Crystal; Space group; Method; Heat of formation [eV per atom]; lab value
cubic GeSe; -; r²SCAN; -0.14; GeSe (Pnma): formation enthalpy = -50.3 kJ/mol (298.15 K, fluorine combustion calorimetry)
BaAg3Al2; Cmcm; r²SCAN; -0.29; -
HfCoAs; Pnma, orthorhombic; r2SCAN+rVV10; -0.82; -
Mg2SeS; P-4m2, tetragonal; r2SCAN+rVV10; -1.54; -
CaTi2N3; Immm, orthorhombic; r²SCAN; -1.69; -
Ti3CuO; Cmcm, orthorhombic; r²SCAN; -1.25; -
FeCoB; Fmmm, orthorhombic; r²SCAN; -0.21; -
ScCo3GeC; P6/mmm, hexagonal; r²SCAN; -0.29; -
NiPt4; I4/m; r²SCAN; -0.05; -
TiTaN; P4/nmm; r²SCAN; -1.25; -
K2CdZnF6; Fm-3m, cubic; r²SCAN; -2.76; -
NdCo9Ga4; I4/mcm, tetragonal; r²SCAN; -0.17; -
Y2BiO2; I4/mmm; r²SCAN; -2.94; -
Nb4FeP; P4/mcc, tetragonal; r²SCAN; -0.36; -
Cu5O2(AsO4)2; P-1, triclinic; r²SCAN; -0.99; -
Na2Cu2Si4O11·2H2O; P-1, triclinic; r2SCAN+rVV10; -2.10; -
Ba3Si6O12N2; P-3; r²SCAN; -2.93; -
ZrTa2C3; P-3m1, trigonal; revTPSS; -0.83; -
LaCoSi3; I4mm, tetragonal; r²SCAN; -0.62; -
TiPt2; Immm; r²SCAN; -0.95; -
Ta3Cr3N; Fd-3m; r²SCAN; -0.41; -
Ca2MnF6; P-3m1, trigonal; HSE06; -3.67; -
CaV4O9; P4/n, tetragonal; r2SCAN+U+rVV10; -2.64; -
B1 CaS; -; r2SCAN+rVV10; -2.48; formation enthalpy = -480 kJ/mol (298 K)